- La3ScGe3 (P-6m2): PET-OMAD-S (machine-learned potential) (remark: doubtful: it relaxed to a cell whose proportions differ from the given one's by over 8%) lowest optical phonon at the zone centre (negative if imaginary) 65.32 cm⁻¹
- Al4Ta3NbO16 (Immm): HSE06@PBE calculated band gap 3.64 eV
- Au3AgIn (P3m1): GGA-PBE lowest optical phonon at the zone centre (negative if imaginary) 44.08 cm⁻¹
- SnGeSiC (Pmn21): r2SCAN meta-GGA calculated band gap 0.00 eV
- TiW4 (Fmmm), (010) surface, 4.5 Å film: GGA-PBE (remark: doubtful: it includes the strain energy of another functional's geometry) surface energy 3.02 J/m2
- YScN2 (P-1), neutral nitrogen vacancy (next to 2 Sc and 4 Y), simulation box of 24 atoms: DFT-LDA mean outward shift of the defect site's first shell of neighbours 0.056 Å, largest shift of a host atom 0.128 Å
- monoclinic ZrO2: SevenNet-0 (machine-learned potential) volume 12.2 Å³/atom [lab value: volume 11.73 Å³/atom (298 K, diffraction)]
- (100) Sc5InN6 surface (C2/m), 14.3-Å-thick slab: r2SCAN meta-GGA surface energy 2.93 J/m2
- HfSn2Se6 (C2/m), two-dimensional structure, N = 2 layers: PBE0@PBE calculated band gap 1.57 eV
- K4Ta2Sb2O11N (Pm), pair in the far arrangement: B3LYP (remark: doubtful) calculated widest gap near the Fermi level 2.083 eV
- (010) ordered SnS0.5Te0.5 surface (Cm), 6.4-Å-thick slab: GGA-PBE electron affinity 4.08 eV
- W2MoS6 (Cm), sheet, 1 layer: WC calculated smallest direct gap 1.853 eV